Calculated properties

With MACE-MPA-0+D3(BJ) (machine-learned potential), we obtain for Te2Ta2S9 (Fdd2) (remark: without LO-TO splitting) a highest phonon wavenumber at q = 0 (without LO–TO splitting) of 358 cm⁻¹. Calculations on GaAlN2 (P3m1) (uniaxial [0001] strain of -2.25%, laterally clamped) with PBE (remark: without LO-TO splitting) yield a highest phonon wavenumber at q = 0 (without LO–TO splitting) of 714 cm⁻¹. Calculations on GaAlP2 (R3m) with PBEsol (remark: without LO-TO splitting) yield a highest phonon wavenumber at q = 0 (without LO–TO splitting) of 437 cm⁻¹. Calculations on Mn2CoFe (P4/mmm) with MEAM (force field) (remark: without LO-TO splitting) yield a highest phonon wavenumber at q = 0 (without LO–TO splitting) of 239 cm⁻¹. Calculations on PbGe2Se3 (P-3m1) (in the unit cell of PbSn2Se3) with PBE (remark: without LO-TO splitting) yield a highest phonon wavenumber at q = 0 (without LO–TO splitting) of 147 cm⁻¹. With PBEsol, we obtain for a sheet of GeSe (germanium selenide) (remark: without LO-TO splitting) a highest phonon wavenumber at q = 0 (without LO–TO splitting) of 236 cm⁻¹. Measurements on Si0.5Ge0.5 (diamond-type random alloy, Fd-3m) find a highest zone-centre phonon of 490 cm⁻¹ (film, 300 K, Raman scattering). Calculations on SiGe (Cm) with r2SCAN (remark: without LO-TO splitting) yield a highest phonon wavenumber at q = 0 (without LO–TO splitting) of 484 cm⁻¹. With GFN1-xTB (tight binding), we obtain for GeSi4C5 (R3m) (remark: without LO-TO splitting) a highest phonon wavenumber at q = 0 (without LO–TO splitting) of 761 cm⁻¹. With EAM (force field), we obtain for hcp iron (P6_3/mmc) (+2.25% biaxial strain parallel to (10-10), zero out-of-plane strain) (remark: without LO-TO splitting) a highest phonon wavenumber at q = 0 (without LO–TO splitting) of 235 cm⁻¹. Calculations on L12 Pt3Al with PET-OMat-S (machine-learned potential) (remark: without LO-TO splitting) yield a highest phonon wavenumber at q = 0 (without LO–TO splitting) of 205 cm⁻¹. Calculations on rock-salt CsH (Fm-3m) with MACE-MPA-0 (machine-learned potential) (remark: without LO-TO splitting) yield a highest phonon wavenumber at q = 0 (without LO–TO splitting) of 506 cm⁻¹. With revPBE, we obtain for HgZnSTe (P3m1) (remark: without LO-TO splitting) a highest phonon wavenumber at q = 0 (without LO–TO splitting) of 296 cm⁻¹. Calculations on ThSb2 (thorium diantimonide) (P4/nmm) (+1.5% biaxial strain parallel to (110), zero out-of-plane strain) with r2SCAN (remark: without LO-TO splitting) yield a highest phonon wavenumber at q = 0 (without LO–TO splitting) of 136 cm⁻¹. With SevenNet-l3i5 (machine-learned potential), we obtain for Hf2AlC3 (P-3m1) (remark: without LO-TO splitting) a highest phonon wavenumber at q = 0 (without LO–TO splitting) of 663 cm⁻¹. With PBEsol, we obtain for InF3 (P-3m1) (remark: without LO-TO splitting) a highest phonon wavenumber at q = 0 (without LO–TO splitting) of 537 cm⁻¹. With SevenNet-0 (machine-learned potential), we obtain for Sn2PbSi (R3m) (remark: doubtful: it relaxed to a cell whose proportions differ from the given one's by over 8%; without LO-TO splitting) a highest phonon wavenumber at q = 0 (without LO–TO splitting) of 324 cm⁻¹.